Computed values

compound, symmetry, system, functional, remark, result, experiment
MoV₃O₈, #8, -, SevenNet-0 (machine-learned potential), -, "Voigt–Reuss–Hill shear modulus 32.69 GPa; E_Hill 90.05 GPa; ν (Hill average) 0.377; longitudinal wave velocity of the polycrystalline aggregate 6.322 km s⁻¹; speed of sound (shear waves, polycrystal) 2.806 km s⁻¹; Debye temperature ΘD from the average sound velocity 405.6 K", -
silica, #141, -, PBE, -, Voigt–Reuss–Hill shear modulus 150.3 GPa; E_Hill 368.1 GPa; second-order elastic constant C11 450.6 GPa; second-order elastic constant C12 107.3 GPa; second-order elastic constant C13 137.3 GPa, "SiO2 (amorphous): Young's modulus 72.4 GPa (fiber); SiO2 (amorphous, glass): shear modulus 31 GPa"
zinc indium selenide, #40, -, PBE+D3, doubtful: it includes the strain energy of another functional's geometry, ΔE vs. I4̄ order 17.79 meV per atom, -
HfZrNi₂Si₄, #6, -, PET-OMat-S (machine-learned potential), without LO-TO splitting, highest-frequency Γ mode without LO–TO splitting 401 1/cm, -
LiNbO₂S, #9, -, PBE, doubtful, conduction-band effective mass 1.09 m₀, -
TaFe₆Si₆, #191, -, PBEsol, not the ground state; doubtful: it includes the strain energy of another functional's geometry, formation energy from the elements -0.51 eV atom⁻¹, -
SnCdO2, Cm, "-1.5% biaxial strain in the (010) plane, other dimensions held", rev-vdW-DF2, -, "E_strained − E_unstrained 3.392 meV per atom; average in-plane normal stress (+ tensile, − compressive) -2.217 GPa", -
MgZn₄O₅, #44, -, PBEsol, -, atomic volume 11.8 Å³ per atom, -
TiMoCo₄, #216, -, PET-OMat-S (machine-learned potential), -, frequency of the lowest Γ-point optical mode (negative values denote imaginary frequencies) -76.88 1/cm, -
W₂S₃Se, #156, -, LAK, doubtful: it includes the strain energy of another functional's geometry, formation energy from the elements -0.74 eV atom⁻¹, -
V₂W₃N₅, #187, -, LDA, -, DOS near EF (about ±0.2 eV) 0.376 states/eV per atom, -
cuprostibite (dicopper antimonide), -, -1.5% uniaxial strain along [110], vdW-DF2, -, atomic volume 19.0 Å³ per atom, unstrained Cu2Sb (P4/nmm): volume 16.28 Å³/atom (diffraction)
Ge₂HfZrO₆, #160, at 6 GPa, PBE, -, atomic volume 13.8 Å³ per atom, -
Al₂PI, #187, on the lattice of Al2PBr, vdW-DF-cx, -, DOS near EF (about ±0.2 eV) 0.341 states/eV per atom, -
WTi₃Se₂Te₆, #156, -, rev-vdW-DF2, -, DOS near EF (about ±0.4 eV) 0.589 states/eV per atom, -
Pb₃AsPO₈, #160, at 2 GPa, vdW-DF-C09, doubtful, harmonic mean of the directional hole effective masses 1.605 m₀, -
MoW3Se8, -, sheet, LAK, -, harmonic mean of the directional hole effective masses 0.459 m₀, -
palladium, -, -, PBEsol, -, DOS near EF (about ±0.2 eV) 2.117 states/eV per atom; average band velocity magnitude at EF 2.959 10⁵ m/s; Voigt–Reuss–Hill shear modulus 53.11 GPa; E_Hill 146.6 GPa; second-order elastic constant C11 245.4 GPa; second-order elastic constant C12 184.1 GPa, "shear modulus 43 GPa (polycrystal, coarse-grained, fully dense), Young's modulus 124 GPa (in tension), C11 227 GPa (single crystal), C12 171 GPa (fcc, single crystal)"
fluorite-type Al2Cu, Fm-3m, -, PBEsol, -, DOS near EF (about ±0.2 eV) 0.280 states/eV per atom; average band velocity magnitude at EF 11.46 10⁵ m/s; Voigt–Reuss–Hill shear modulus 59.15 GPa; E_Hill 148.7 GPa; second-order elastic constant C11 169.7 GPa; second-order elastic constant C12 68.40 GPa, "Al2Cu (I4/mcm): shear modulus 41.4 GPa (4.2 K, ultrasonic pulse-echo), Young's modulus 110 GPa"
Co3NiGeSi3, R3, -, PBE, -, atomic volume 11.4 Å³ per atom, -
Mg₄GeSiO₈, #156, +1.6% uniaxial strain along [0001], PBE0@PBE, -, calculated E_gap 6.45 eV, -
EuPtAlZn2, Imm2, -, MACE-MPA-0 (machine-learned potential), -, bulk modulus B0 65 GPa, -
Zr₂Ti₂NbN₅, #12, -1% biaxial strain in the (001) plane, SCAN, -, DOS near EF (about ±0.2 eV) 0.374 states/eV per atom, -
AlCu, Pm-3m, -, r2SCAN, -, calculated E_gap 0.00 eV, "AlCu (C2/m): band gap 0 eV (metallic, no gap)"
ZrNi4Zn, F-43m, +0.8% uniaxial strain along [001], PBEsol, -, DOS near EF (about ±0.2 eV) 0.619 states/eV per atom; E_strained − E_unstrained 0.348 meV per atom; σ_uniaxial (tensile > 0) 1.373 GPa, -
PtSeTe, P3m1, +1% uniaxial strain along [1-100], r²SCAN+D3(BJ), -, atomic volume 22.5 Å³ per atom, -
face-centered cubic titanium, -, -, GFN1-xTB (tight binding), -, "longitudinal wave velocity of the polycrystalline aggregate 7.333 km s⁻¹; speed of sound (shear waves, polycrystal) 3.745 km s⁻¹; Debye temperature ΘD from the average sound velocity 473.5 K", "Ti (P63/mmc): longitudinal speed of sound 6.004 km/s (polycrystal, 298 K, ultrasonic), Debye temperature 430 K (approximate); Ti (phase not stated): transverse speed of sound 3125 m/s, or 3.125 km/s (polycrystal, 293 K, isotropic, unbounded solid)"
SnCdSi₂O₆, #15, -, SevenNet-0 (machine-learned potential), -, frequency of the lowest Γ-point optical mode (negative values denote imaginary frequencies) 56.88 1/cm, -
Ge₄SSeTe₂, #10, -, PBE, -, "Voigt–Reuss–Hill shear modulus 41.76 GPa; E_Hill 99.57 GPa; ν (Hill average) 0.192; longitudinal wave velocity of the polycrystalline aggregate 4.410 km s⁻¹; speed of sound (shear waves, polycrystal) 2.723 km s⁻¹", -
Cu₃BiS₃, #19, -1.2% biaxial strain in the (100) plane, PET-OMAD-S+D3(BJ) (machine-learned potential), -, atomic volume 16.8 Å³ per atom, unstrained Cu3BiS3 (P212121): volume 19.26 Å³/atom (diffraction)
Tl2PdCl4, P4/mmm, -, PBE, -, formation energy from the elements -0.86 eV atom⁻¹, -
Ti₅C₂N₃, #12, +0.5% biaxial strain in the (001) plane, GFN1-xTB (tight binding), -, atomic volume 9.5 Å³ per atom, -